## Ti2PtAl3 [Cmmm, #65]
DFT-PBEsol results
volume: 15.2 Å³/atom

## Sr3SiO [Pnma]
DFT-r2SCAN results
volume: 25.8 Å³/atom
measured: volume 25.54 Å³/atom (diffraction)

## HgZn4SeTe4 [Cm, #8]
DFT-HSE06 results
volume: 28.9 Å³/atom

## InGaAl4As6 [Cm, #8]
GFN1-xTB (tight binding) results
volume: 22.5 Å³/atom

## Be3ZnTe3S [R3m, #160]
DFT-PBEsol results
volume: 21.3 Å³/atom

## BaSrCrNbO6 [F-43m, #216]
LDA+U results
remark: not the ground state
volume: 12.3 Å³/atom

## KCaClBr2 [Cmcm, #63]
DFT-HSE06 results
volume: 31.4 Å³/atom

## Rh3Co7 [Amm2]
DFT-r2SCAN results
volume: 11.9 Å³/atom